Computed values

Within r2SCAN, Sr(O₂)₂ [I4/mcm, #140] is found to have a maximum local moment m_max of 0.29 μB, a magnetisation μ_0M of 0.00 T and a lowest energy among non-FM spin configurations, referenced to FM of -11 meV per magnetic atom.
Within r2SCAN, ordered Ba₀.₅Sr₀.₅Mn₂As₂ [P4/mmm, #123] is found to have a maximum local moment m_max of 3.91 μB, a magnetisation μ_0M of 0.00 T and a lowest energy among non-FM spin configurations, referenced to FM of -445 meV per magnetic atom.
CeNiAs [P6₃/mmc, #194] was studied in r2SCAN, where its maximum local moment m_max equals 0.98 μB, its magnetisation μ_0M equals 0.20 T, its magnitude of the spin polarization at the Fermi level equals 86 % and its lowest energy among non-FM spin configurations, referenced to FM equals 4 meV per magnetic atom.
Sc₃Al [P6₃/mmc, #194] was studied in PBE, where its maximum local moment m_max equals 0.20 μB, its magnetisation μ_0M equals 0.12 T, its magnitude of the spin polarization at the Fermi level equals 21 % and its lowest energy among non-FM spin configurations, referenced to FM equals 3 meV per magnetic atom.
orthorhombic PrNiO₃ was studied in r2SCAN (remark: 4f moments left out), where its maximum local moment m_max equals 1.34 μB, its magnetisation μ_0M equals 0.00 T and its lowest energy among non-FM spin configurations, referenced to FM equals -2 meV per magnetic atom.
Within r2SCAN, Li₂CoFe₃O₈ [P2/c, #13] is found to have a maximum local moment m_max of 3.82 μB, a magnetisation μ_0M of 0.08 T and a lowest energy among non-FM spin configurations, referenced to FM of -78.3 meV per magnetic atom.
Within r2SCAN, ThMnAl₂ [Cmcm, #63] is found to have a maximum local moment m_max of 3.78 μB, a magnetisation μ_0M of 0.00 T, a magnitude of the spin polarization at the Fermi level of 0.0 % and a lowest energy among non-FM spin configurations, referenced to FM of -123 meV per magnetic atom.
Within r2SCAN, BaYCuCoO₅ [P4mm, #99] is found to have a maximum local moment m_max of 2.57 μB, a magnetisation μ_0M of 0.00 T and a lowest energy among non-FM spin configurations, referenced to FM of -176 meV per magnetic atom.
Within r2SCAN, RbFe₃Ni₂As₂ [R-3m, #166] is found to have a maximum local moment m_max of 3.10 μB, a magnetisation μ_0M of 0.80 T, a magnitude of the spin polarization at the Fermi level of 25 % and a lowest energy among non-FM spin configurations, referenced to FM of 0.0 meV per magnetic atom.
RbFeHfF₇ [Amm2, #38] was studied in r2SCAN, where its maximum local moment m_max equals 3.47 μB and its magnetisation μ_0M equals 0.00 T.
Within r2SCAN, ScTc2Si [Fm-3m] is found to have a maximum local moment m_max of 0.66 μB, a magnetisation μ_0M of 0.35 T, a magnitude of the spin polarization at the Fermi level of 8 % and a lowest energy among non-FM spin configurations, referenced to FM of 13 meV per magnetic atom.
Within r2SCAN, CsMnO₂ [I-42d, #122] is found to have a maximum local moment m_max of 3.23 μB, a magnetisation μ_0M of 0.62 T, a magnitude of the spin polarization at the Fermi level of 100 % and a lowest energy among non-FM spin configurations, referenced to FM of 45 meV per magnetic atom.
NaNbMo₂Se₃ [P2₁/m, #11] was studied in r2SCAN, where its maximum local moment m_max equals 0.09 μB, its magnetisation μ_0M equals 0.02 T, its magnitude of the spin polarization at the Fermi level equals 2 % and its lowest energy among non-FM spin configurations, referenced to FM equals 1 meV per magnetic atom.
Within r2SCAN, Co₃RuS₈ [R-3, #148] is found to have a maximum local moment m_max of 1.09 μB, a magnetisation μ_0M of 0.20 T, a magnitude of the spin polarization at the Fermi level of 100 % and a lowest energy among non-FM spin configurations, referenced to FM of 49 meV per magnetic atom.
CoB [I4₁/amd, #141] was studied in r2SCAN (remark: the magnetic order is undecided), where its maximum local moment m_max equals 0.34 μB, its magnetisation μ_0M equals 0.23 T, its magnitude of the spin polarization at the Fermi level equals 26 % and its lowest energy among non-FM spin configurations, referenced to FM equals 2 meV per magnetic atom.
Within r2SCAN, FeNiSi₂ [Fm-3m, #225] is found to have a maximum local moment m_max of 1.42 μB, a magnetisation μ_0M of 0.49 T, a magnitude of the spin polarization at the Fermi level of 15 % and a lowest energy among non-FM spin configurations, referenced to FM of 21 meV per magnetic atom.
Within r2SCAN, CmTaO4 [P2/c] is found to have a maximum local moment m_max of 6.43 μB, a magnetisation μ_0M of 0.00 T and a lowest energy among non-FM spin configurations, referenced to FM of -10 meV per magnetic atom.
AuCrTe₄ [P2/m, #10] was studied in r2SCAN, where its maximum local moment m_max equals 3.17 μB, its magnetisation μ_0M equals 0.00 T, its magnitude of the spin polarization at the Fermi level equals 0.0 % and its lowest energy among non-FM spin configurations, referenced to FM equals -34 meV per magnetic atom.
Within r2SCAN, K2PbPdF6 [Fm-3m] is found to have a maximum local moment m_max of 1.37 μB, a magnetisation μ_0M of 0.00 T and a lowest energy among non-FM spin configurations, referenced to FM of -31 meV per magnetic atom.
Within r2SCAN, CoSe [P-3m1, #164] is found to have a maximum local moment m_max of 2.06 μB, a magnetisation μ_0M of 0.00 T and a lowest energy among non-FM spin configurations, referenced to FM of -258 meV per magnetic atom.
Within r2SCAN, Li₃Mn₂GeAs [P4mm, #99] is found to have a maximum local moment m_max of 3.94 μB, a magnetisation μ_0M of 0.00 T and a lowest energy among non-FM spin configurations, referenced to FM of -333.8 meV per magnetic atom.
Within r²SCAN+U+rVV10, FeTiF8 [C2/m] is found to have a maximum local moment m_max of 3.19 μB, a magnetisation μ_0M of 0.00 T and a lowest energy among non-FM spin configurations, referenced to FM of -99 meV per magnetic atom.
Ti3Co3BeB2 [P-62m] was studied in r2SCAN, where its maximum local moment m_max equals 0.95 μB, its magnetisation μ_0M equals 0.07 T, its magnitude of the spin polarization at the Fermi level equals 35 % and its lowest energy among non-FM spin configurations, referenced to FM equals -31.8 meV per magnetic atom.
Within r²SCAN+U, Rb₂CoO₃ [C2/m, #12] is found to have a maximum local moment m_max of 2.84 μB, a magnetisation μ_0M of 0.00 T and a lowest energy among non-FM spin configurations, referenced to FM of -309 meV per magnetic atom.
UNi₂Si₂ [P4/nmm, #129] was studied in r2SCAN, where its maximum local moment m_max equals 2.12 μB, its magnetisation μ_0M equals 0.00 T, its magnitude of the spin polarization at the Fermi level equals 0.0 % and its lowest energy among non-FM spin configurations, referenced to FM equals -69 meV per magnetic atom.
Within r2SCAN, Li2Pd5F12 [R-3] is found to have a maximum local moment m_max of 1.38 μB and a magnetisation μ_0M of 0.00 T.
Mn3Al8O18 [R-3] was studied in r²SCAN+U (remark: the magnetic order is undecided), where its maximum local moment m_max equals 2.54 μB, its magnetisation μ_0M equals 0.14 T and its lowest energy among non-FM spin configurations, referenced to FM equals -17 meV per magnetic atom.
Within r²SCAN+U, AlCrO₃ [C2/m, #12] is found to have a maximum local moment m_max of 2.42 μB, a magnetisation μ_0M of 0.00 T and a lowest energy among non-FM spin configurations, referenced to FM of -4 meV per magnetic atom.
Within r²SCAN+U, Na2FeRuO4 [P2/m] (remark: the magnetic order is undecided) is found to have a maximum local moment m_max of 3.97 μB, a magnetisation μ_0M of 0.00 T and a lowest energy among non-FM spin configurations, referenced to FM of -1 meV per magnetic atom.
RbVBr3 [P63/mmc] was studied in r²SCAN+U+rVV10, where its maximum local moment m_max equals 2.54 μB, its magnetisation μ_0M equals 0.00 T and its lowest energy among non-FM spin configurations, referenced to FM equals -95 meV per magnetic atom. Experimentally, it has an ordered moment of 1.5 μB (hexagonal, for V, extrapolated to 0 K).
Within r2SCAN, RbU₂O₆ [Cmcm, #63] is found to have a maximum local moment m_max of 0.87 μB, a magnetisation μ_0M of 0.00 T and a lowest energy among non-FM spin configurations, referenced to FM of 0.0 meV per magnetic atom.
Within r2SCAN, Sr2NiMoO6 [I4/m] is found to have a maximum local moment m_max of 1.64 μB, a magnetisation μ_0M of 0.00 T and a lowest energy among non-FM spin configurations, referenced to FM of -33 meV per magnetic atom. Experiment gives it an ordered moment of 1.92 μB (for Ni, 2 K, neutron powder diffraction).